Task: estimate the r2SCAN result for Rb$_2$PbGeBr$_6$ in Pc.
Answer: formation energy -1.3 eV atom⁻¹

Q: What does PBEsol give for Cu3Au-type TiIr$_3$?
A: The calculated band-gap energy is 0.0 eV.

Q: What does r2SCAN, averaged at 300 K give for GeCl2 in P41212?
A: The average hole effective mass is 0.58 m_0.

Q: What does isotropic Eliashberg theory in PBEsol give for strontium diazenide (SrN$_2$) in I4/mmm?
A: The superconducting transition temperature from isotropic Eliashberg theory is 0.0 K.

Task: estimate the r2SCAN result for cesium bismuth molybdate (CsBiMo$_2$O$_8$) in P-3m1.
Answer: formation energy -2.0 eV atom⁻¹

Q: What does r2SCAN give for RbScAs$_2$O$_7$ in P2$_1$/c?
A: The ρ$_{calc}$ is 3.69 g/cm^3, the energy above the convex hull of competing phases is -38 meV per atom and the atomisation energy per atom is 4.91 eV atom⁻¹.

Q: What does r2SCAN give for Os2HfGa in Fm-3m?
A: The calculated band-gap energy is 0.0 eV.

Q: What does Boltzmann equation in PET-MAD, on a structure that the potential relaxed and DFT didn't give for Rb3CuAg2P2 in C2/m (temperature: 300)?
A: The direction-averaged lattice thermal conductivity at 300 K from the phonon BTE with a machine-learning interatomic potential is 0.69 W m-1 K-1, the BTE-calculated κ$_{latt}$ in the direction of easiest heat flow at 300 K (ML interatomic potential) is 0.75 W m-1 K-1, the lowest principal lattice thermal conductivity (LTC) at 300 K from a phonon BTE calculation with a machine learning potential (MLP) is 0.64 W m-1 K-1, the ratio of maximum to minimum directional lattice thermal conductivity at 300 K from the Boltzmann transport equation with a machine learning interatomic potential is 1.17, the average lattice thermal conductivity without isotope scattering at 300 K from the Boltzmann transport equation with a machine-learned interatomic potential is 0.69 W m-1 K-1 and the mean frequency-normalised phonon linewidth at 300 K from MLIP-based Boltzmann transport is 5.3 %.

Q: What does LDA give for vanadium dioxyfluoride (VO$_2$F) in Cc?
A: The formation energy is -2.7 eV atom⁻¹.

As measured, CrP (Pnma) has a volume of 12.47 Å³/atom (diffraction).
Q: What does r2SCAN give for CrP in Pnma?
A: The cell volume per atom is 14 Å³ per atom.

Task: estimate the an optimally tuned hybrid (PBE-based, with a spin-orbit correction) result for cadmium silicon phosphide chalcopyrite.
Answer: calculated energy difference ΔE$_g$ between the smallest direct and fundamental band gaps using the optimally tuned (OT) hybrid 0.00 eV

Q: What does r2SCAN give for Y$_3$NiPt in R3?
A: The formation energy is -0.7 eV atom⁻¹.

Q: What does r2SCAN give for ThPb$_3$ in Pm-3m?
A: The resistivity ρ at 300 K is 26 μΩ·cm.

Q: What does r2SCAN+D4 give for ScHO in F-43m?
A: The cell volume per atom is 10 Å³ per atom.

As measured, Li2HfF6 (P-31m) has a volume of 11.06 Å³/atom (293 K, diffraction).
Task: estimate the rev-vdW-DF2 result for Li2HfF6 in P-31m.
Answer: cell volume per atom 11 Å³ per atom

Q: What does r2SCAN+rVV10, from the Fermi surface give for NbWO$_2$Cl$_4$ in C2/m?
A: The average plasma frequency is 2.54 eV.

Q: What does HSE06 give for Y$_2$Ti$_3$O$_9$ in Cc?
A: The calculated band-gap energy is 3.9 eV.

Task: estimate the r2SCAN result for BaTb$_2$NiO$_5$ in Immm.
Answer: ρ$_{calc}$ 7.98 g/cm^3 and energy above the convex hull of competing phases 1 meV per atom

Q: What does HSE06 give for BaHgS$_2$ in Pmc2$_1$?
A: The calculated band-gap energy is 2.0 eV.

Task: estimate the G₀W₀@r2SCAN (with r2SCAN's spin-orbit coupling added) result for Rb$_3$Mg$_2$Cl$_7$ in I4/mmm.
Answer: calculated direct bandgap E$_g$,dir (G0W0 with SOC) 8.40 eV and calculated direct QP gap minus fundamental QP gap (G_0W_0, SOC included) 0.30 eV

Measurements on InSe (phase not stated) find an electron mass of 0.143 m_e. Measurements on InSe (γ, R3m) find a hole mass of 0.17 m_e (along c, photoluminescence).
Q: What does r2SCAN+rVV10 give for monoclinic InSe in C2/m?
A: The electron effective mass for density of states calculations is 0.53 m_0, the electron effective mass in the lightest direction is 0.14 m_0, the heaviest principal electron mass is 0.60 m_0, the splitting between the lowest and next conduction bands at the conduction band minimum is 1.84 eV, the density of states effective mass of holes m$_{dh}$ is 0.67 m_0 and the m$_h$* along the lightest direction is 0.18 m_0.

Q: What does HSE06 give for NaHTeO3 in P-1?
A: The electronic part of the relative permittivity (ε$_{el}$) is 2.58, the lowest Γ-point optical vibrational wavenumber is 55 cm⁻¹ and the highest Γ-point phonon frequency including LO–TO splitting is 3090 cm⁻¹.

Task: estimate the G₀W₀@r2SCAN result for Mo$_2$Sb$_3$O$_9$(BO$_3$) in P1 (gap: G0W0, wavelength: 589, thickness: 500).
Answer: calculated G0W0 band gap to which the spectrum is shifted 4.01 eV

Task: estimate the r2SCAN result for the (10-10) surface of KLa$_4$Ti$_3$NbO$_{15}$ in P-3.
Answer: surface energy σ 1.1 J/m²

Q: What does r2SCAN give for HfWSi in F-43m (remark: the magnetic order is undecided)?
A: The total magnetic moment per atom is 0.2 μB/atom.

Task: estimate the r2SCAN result for wolframite-type scandium tantalate.
Answer: maximum zone-center phonon frequency without the nonanalytic correction 831 cm⁻¹, frequency of the most intense Raman mode in the 120–400 cm⁻¹ range 370 cm⁻¹, dS/dΩ of the strongest Raman line within 120–400 cm⁻¹ 142.8 10⁻⁹ per cm and steradian, total Raman scattering efficiency in the 120–400 cm⁻¹ range (excluding LO modes) 359.0 10⁻⁹ per cm and steradian and Raman area ratio A$_{peak}$/A$_{total}$ (strongest peak within 120–400 cm⁻¹ over full spectrum) 14 %

Task: estimate the r2SCAN result for AgNO3 in R3c.
Answer: total magnetic moment per atom 0.0 μB/atom

Task: estimate the r2SCAN+rVV10 result for PbAlI$_5$ in P4/n.
Answer: electron effective mass for density of states calculations 2.41 m_0, electron effective mass in the lightest direction 0.09 m_0, heaviest principal electron mass 6.18 m_0, splitting between the lowest and next conduction bands at the conduction band minimum 0.06 eV, density of states effective mass of holes m$_{dh}$ 2.17 m_0 and m$_h$* along the lightest direction 0.16 m_0

Task: estimate the r2SCAN+rVV10 result for BTeO$_3$F in R3.
Answer: formation energy -1.9 eV atom⁻¹

Q: What does PBEsol give for tantalum monohydride (TaH) in P4/nmm?
A: The formation energy is -0.2 eV atom⁻¹.

Task: estimate the r2SCAN+rVV10 result for Rb$_2$PdTe$_2$ in Immm.
Answer: lowest Γ-point optical vibrational wavenumber 43 cm⁻¹ and highest Γ-point phonon frequency including LO–TO splitting 202 cm⁻¹

Task: estimate the HSE06 result for CsGaO2 in I-42d.
Answer: calculated E$_g$ (direct) 5.05 eV